Calculated properties

In the lab, CdAg (Pm-3m) shows a volume of 18.46 Å³/atom (diffraction). According to AM05, cubic CdAg (#221) has a volume per atom of 18.2 Å³/atom.

According to PBE+U, EuB2TiO6 (R-3) has a volume per atom of 11.6 Å³/atom.